Simulation summary

Crystal & Space group & Theory & Atomic volume [Å³/atom] & lab value \\
\hline
SbO5As & C2/c & r2SCAN & 13.4 & SbO5As (P212121): volume = 14.04 Å³/atom (diffraction) \\
Ti2Se5 & P1 & r2SCAN+rVV10 & 23.7 & - \\
SnSe7 & C2 & r2SCAN+rVV10 & 30.7 & - \\
ordered In0.75Ga0.25Sb & I-42m & r2SCAN+rVV10 & 33.0 & - \\
B2O3 (boron trioxide) & I213 & r2SCAN & 43.7 & B2O3 (P3121): volume = 9.05 Å³/atom (diffraction) \\
Ni2GaAs & Pmn21 & r2SCAN+rVV10 & 13.2 & - \\
In5Y3S12 & P2/c & r2SCAN & 27.5 & - \\
MgB12H9 & Cm & r2SCAN & 11.7 & - \\
Ti2CaO4 & Cmcm & HSE06 & 10.9 & volume = 10.87 Å³/atom (diffraction) \\
Y3NiHfN5 & C2/m & r2SCAN & 12.7 & - \\
PdNi3Sb3 & P-3m1 & r2SCAN+rVV10 & 16.9 & - \\
Ir2TiO6 & C2/m & r2SCAN & 10.5 & - \\
W3Sc2N6 & P63/mmc & r2SCAN & 11.0 & - \\
InSc2N3 & P4/nmm & r2SCAN & 15.4 & - \\
BiCoO3 & Pnma & r2SCAN & 10.9 & - \\
CoGeS4 & P2 & r2SCAN+rVV10 & 18.8 & - \\
HfZn2GeO6 & R3 & r2SCAN & 10.7 & - \\
Mo2SnBa2N4 & Immm & r2SCAN & 25.0 & - \\
CoSr4N3 & P21/c & r2SCAN & 20.8 & - \\
Ta8Sn & P-3m1 & r2SCAN & 18.3 & - \\
In3O4 & P-3 & r2SCAN & 13.5 & - \\
SnZnCaN2 & Pbca & r2SCAN & 14.7 & - \\
Ti2BaAs2 & I4/mmm & r2SCAN & 23.6 & - \\
InFeO3 & Pnma & r2SCAN & 10.8 & InFeO3 (P63/mmc): volume = 11.67 Å³/atom (296 K, diffraction) \\
Mn2IrO6 & P-421m & r2SCAN+U & 9.7 & - \\
TcSnCa2O6 & P21/c & HSE06 & 11.9 & - \\
Fe4W3Ti & Im-3m & r2SCAN & 13.6 & - \\
BaU2O7 (barium diuranate) & I4/mmm & r2SCAN+U & 14.9 & - \\
CrYLaO6 & Cc & r2SCAN & 13.2 & - \\
Sn2GeO6 & P21/c & r2SCAN+rVV10 & 11.0 & - \\
Ru2CaSe5 & Cmc21 & r2SCAN & 20.2 & - \\
AgSiF6 & P-1 & r2SCAN & 12.0 & - \\